At the rigid-ion Morse (force field) level, ZnSiO3 [R32] shows a volume of 9 Å³/atom. In experiments on ZnSiO3 (C2/c), the volume is 11.05 Å³/atom (diffraction). At the DFT (r2SCAN) level, fcc Pt shows a volume of 15 Å³/atom. Measurements on it find a volume of 15.09 Å³/atom (diffraction). According to DFT (LDA), Ga2Al3As5 (gallium aluminum arsenide) [C2] has a volume of 22 Å³/atom. At the PET-OMat-S+D3(BJ) (machine-learned potential) level, Sc5AlN6 (scandium aluminum nitride) [P31m] shows a volume of 13 Å³/atom. At the PBE+D3(BJ) level, MoSTe [P3m1] shows a volume of 20 Å³/atom. According to DFT (r2SCAN), 4H-SiC (initial structure: P63mc) has a volume of 10 Å³/atom. As measured, SiC (R3m) has a volume of 10.36 Å³/atom (diffraction). At the DFT (LDA) level, SnWS4 [P-6m2] shows a volume of 19 Å³/atom. According to CHGNet 0.3.0+D3(BJ) (machine-learned potential), 1T-SnSe2 has a volume of 25 Å³/atom. As measured, it has a volume of 25.73 Å³/atom (diffraction). According to DFT (PBEsol), Al2Cu [P-3m1] has a volume of 14 Å³/atom. In experiments on Al2Cu (I4/mcm), the volume is 14.96 Å³/atom (diffraction). At the DFT (LDA) level, GaAl3O6 (gallium aluminum oxide) [R3] (under biaxial strain of -0.75% in the (0001) plane) shows a volume of 8 Å³/atom. At the DFT (r2SCAN) level, YCd4PO4 [P4/mmm] (under biaxial strain of +0.8% in the (001) plane) shows a volume of 17 Å³/atom. At the MACE-MPA-0 (machine-learned potential) level, GeC [Cm] shows a volume of 13 Å³/atom.